When tetragonal ordered Mg0.8Zn0.2S (#87) is calculated with PBE (remark: without LO-TO splitting), the ω_max(Γ) is 286 cm⁻¹.
We ran PET-OMat-S (machine-learned potential) on tetragonal lead titanate (+2% equibiaxial strain in (110)) (remark: doubtful: it relaxed to a cell whose proportions differ from the given one's by over 8%) and found that its average volume per atom is 14.5 Å3/atom. In the lab, unstrained PbTiO3 (P4mm) shows a volume of 12.63 Å³/atom (diffraction).
We ran PET-MAD-S 1.6+D3(BJ) (machine-learned potential) on rhombohedral ordered Ge2.5Si0.5N4 (#166) and found that its heat of formation is -0.33 eV atom⁻¹.
When orthorhombic potassium nickel tin oxide (KNiSnO4) (#62) is calculated with PBE+U, the maximum atom-resolved spin moment is 2.050 μB.
When a 2D sheet of hafnium disulfide is calculated with PBE, the directionally averaged hole effective mass (harmonic mean) is 0.259 m₀.
When tetragonal In3O4Br (#123) is calculated with PBE+D3(BJ), the computed energy gap is 0.00 eV.
We ran SevenNet-l3i5 (machine-learned potential) on TiTaNbC3 (I4mm) and found that its average volume per atom is 11.0 Å3/atom.
When cubic scandium nitride is calculated with PBEsol, the bulk modulus is 215 GPa. Measurements on it find a bulk modulus of 221 GPa (powder, synchrotron XRD in a diamond anvil cell to 53.9 GPa).
We ran LDA on trigonal tin platinum sulfide (SnPt2S6) (#164) ((0001) plane strained biaxially by +2%, remaining dimensions unchanged) (remark: doubtful: the gap is so narrow that the bands may be crossed or inverted) and found that its computed energy gap is 0.07 eV.
We ran PBE on orthorhombic ordered Si0.5Sn0.5 (#44) and found that its lowest zone-centre optic mode frequency (negative when imaginary) is 44.66 cm⁻¹.
We ran MACE-MPA-0 (machine-learned potential) on trigonal PbSi3C4 (#156) (-0.75% axial strain in the [11-20] direction) (remark: without LO-TO splitting) and found that its ω_max(Γ) is 785 cm⁻¹.
When 3R-calcium disilicide ((0001) plane strained biaxially by +2.4%, remaining dimensions unchanged) is calculated with PBE, the lowest zone-centre optic mode frequency (negative when imaginary) is 154.2 cm⁻¹.
When tetragonal potassium sodium vanadium oxide (K2NaVO3) (#136) is calculated with PBE+U, the unit-cell parameter a is 9.605 Å and the c is 5.311 Å.
We ran PBE+U on tetragonal cesium calcium vanadium oxide (Cs2CaV4O12) (#123) and found that its average volume per atom is 18.3 Å3/atom.
We ran GFN1-xTB (tight binding) on trigonal CSi3 (#156) and found that its shear modulus (VRH average) is 62.65 GPa, its Hill Young's modulus EH is 159.1 GPa, its C11 is 189.8 GPa, its C12 is 60.32 GPa, its C13 is 67.98 GPa and its C33 is 281.0 GPa.
When tetragonal intermetallic Fe2RuPd (#123) (using the Fe2CoPd cell parameters) is calculated with PBE, the net spin moment is 1.25 μB/atom.
When cubic barium titanate (#221) (-1.5% equibiaxial strain in (001)) is calculated with MACE-MPA-0 (machine-learned potential), the lowest zone-centre optic mode frequency (negative when imaginary) is -250.9 cm⁻¹.
We ran PBE on orthorhombic ordered W0.5Mo0.5O3 (#65) (remark: doubtful: the gap is so narrow that the bands may be inverted) and found that its directionally averaged hole effective mass (harmonic mean) is 1.992 m₀.
We ran LDA on orthorhombic B4N3As (#25) (using the B4N3P cell parameters) and found that its density of states N(E) averaged over approximately EF ± 0.2 eV is 0.047 states/eV per atom.
When ZrN (P-6m2) is calculated with optB88-vdW, the density of states at the Fermi level is 0.916 states/eV per atom and the average Fermi velocity is 2.795 10⁵ m/s.
We ran PBEsol on trigonal indium aluminum gallium arsenide (In3AlGa2As6) (#157) (remark: without LO-TO splitting) and found that its ω_max(Γ) is 330 cm⁻¹.
We ran HSE06 on a 2D sheet of antimony trisulfide and found that its computed smallest direct gap is 1.375 eV.
We ran PET-OMat-S (machine-learned potential) on Ge3Sn3N8 (P-6) and found that its C44 is 43.37 GPa, its Poisson's ratio νH in the Hill approximation is 0.270, its empirical-model Hv is 7.698 GPa, its aggregate compressional wave velocity VP is 5.399 km s⁻¹, its polycrystalline shear wave velocity is 3.030 km s⁻¹ and its θD from the mean sound velocity is 410.2 K.
We ran PBE+U on monoclinic barium cobalt gallium fluoride (BaCoGaF7) (#5) and found that its heat of formation is -3.17 eV atom⁻¹.